Computed values

| Crystal | Space group | Case | Method | Remark | Result | experimental value |
|---|---|---|---|---|---|---|
| α-NaFeO2-type potassium bismuth disulfide | - | Bi$_{\mathrm{S}}^{0}$, 28-atom cell, from the pure elements | DFT (PBEsol) | - | defect formation enthalpy ΔH$_{f}$ 2.92 eV | - |
| tetragonal germanium oxide | - | (110) slab, 9.4 Å film | r2SCAN meta-GGA | - | surface energy per unit area 1.27 J m⁻² | - |
| lanthanum orthoniobate | I4$_{1}$/a | (001) slab, 11.7 Å film | r2SCAN meta-GGA | - | EA 2.78 eV | - |
| lautite (CuAsS) | Pnma | (010) surface, 3.8 Å film | DFT (PBEsol) | - | EA 4.98 eV | - |
| SnGeBiSb$_{3}$Te$_{8}$ | Pm | - | r2SCAN meta-GGA | - | density ρ 6.518 g cm⁻³; average distance from each atom to its closest neighbor 2.921 Å; a-axis length 7.479 Å; lattice constant b 4.344 Å; unit-cell edge length c 14.27 Å; β (conventional cell) 101.1 degrees | - |
| BaSrTiSnO6 | Pmmm | - | HSE06 hybrid DFT | doubtful: the step to a band edge, which was taken from another method's bands, may not hold here | computed electronic band gap 4.27 eV | - |
| CsCd4As3 | R-3m | (11-20) surface, 6.7 Å film | DFT (PBEsol) | - | computed electronic band gap 0.00 eV | - |
| Sc$_{2}$ZnGeO$_{6}$ | R3 | V$_{\mathrm{Sc}}^{0}$ (site 2 of 2), 40-atom cell | DFT (PBE) | - | average outward movement of the atoms coordinating the defect site 0.130 Å; largest displacement magnitude among host-lattice atoms 1.515 Å | - |
| LaPd$_{2}$In | P6$_{3}$/mmc | - | SevenNet-l3i5 (machine-learned potential) | - | V/N 22.4 Å^3/atom | volume = 21.84 Å³/atom (293 K, diffraction) |
| ScInN$_{2}$ | C2/m | (010) slab, 8.1 Å film | r2SCAN meta-GGA | - | ionization potential 4.25 eV | - |
| ZnO | F-43m | - | rigid-ion Morse (force field) | - | VRH shear modulus G 37.99 GPa; VRH-averaged elastic modulus E 105.2 GPa; elastic stiffness c11 171.8 GPa; elastic stiffness c12 141.4 GPa; elastic stiffness c44 68.88 GPa | ZnO (P63mc): shear modulus = 45.6 GPa (polycrystal, 298 K, density 5700 kg/m3, read from graph), Young's modulus = 120 GPa (303 K) |
| MnFe$_{2}$Ni$_{3}$ | Pmmm | (110) slab, 8.1 Å film | DFT (PBEsol) | - | magnetic moment 1.80 μB/atom | - |
| BiSbSTe$_{2}$ | R3m | 2D sheet, 1 layer | DFT-LDA | doubtful | ionization potential 6.17 eV | - |
| Ge$_{7}$C | P$\bar{4}$3m | - | DFT-LDA | - | formation energy 0.31 eV/atom | - |
| TaMoSe4 | Pmmn | sheet, 1 layer | PBE+D3(BJ) | - | cleavage energy E$_{cl}$ 0.59 J m⁻² | - |
| Hf$_{2}$Ti$_{5}$N$_{7}$ | P$\bar{1}$ | Bi$_{\mathrm{Ti}}$ (site 3 of 3), 1 in 10 | DFT (PBE) | doubtful: it includes the strain energy of another functional's geometry | ΔE$_{sub}$ 8.38 eV | - |
| 1T-TiSe2 | P-3m1 | sheet, 2 layers | DFT-LDA | - | cleavage energy E$_{cl}$ 0.31 J m⁻² | - |
| white tin (elemental tin) | - | (110) slab, 12.4 Å film | DFT (PBEsol) | - | surface energy per unit area 0.67 J m⁻² | Sn (I41/amd): mean surface energy = 0.69 J/m² |
| WMoS$_{4}$ | P$\bar{3}$m1 | Cl$_{\mathrm{S}}$ (site 1 of 4), 4.17% Cl | PBE+D3(BJ) | doubtful | unit-cell edge length c 24.20 Å | - |
| In$_{2}$Ga$_{4}$P$_{5}$As | Pm | - | r2SCAN meta-GGA | doubtful: it includes the strain energy of another functional's geometry | formation energy -0.43 eV/atom | - |
| MnSb$_{2}$F$_{12}$ | - | Sn$_{\mathrm{Sb}}$ in a sheet, 25% Sn | r2SCAN meta-GGA | - | vertical distance between the top and bottom atoms 7.615 Å; average distance from the impurity site to the 6 nearest atoms 2.024 Å; relative change in area per atom -3.302 % | - |
| aluminum trichloride | C2/m | 2D sheet, 3 layers | PBE+D3(BJ) | - | cleavage energy E$_{cl}$ 0.19 J m⁻² | - |
| hexagonal diamond elemental silicon | - | (11$\bar{2}$0) slab, 9.6 Å film, hydrogen-capped | DFT (PBEsol) | - | ionization potential 4.73 eV | - |
| MgZn$_{3}$O$_{4}$ | Pmm2 | N$_{\mathrm{O}}$ (next to 2 Mg and 2 Zn), 12.5% N | DFT (PBEsol) | - | a-axis length 3.224 Å; lattice constant b 6.452 Å; unit-cell edge length c 4.587 Å; average distance from the impurity site to the 4 nearest atoms 1.976 Å; relative variation of the volume per atom 0.698 % | - |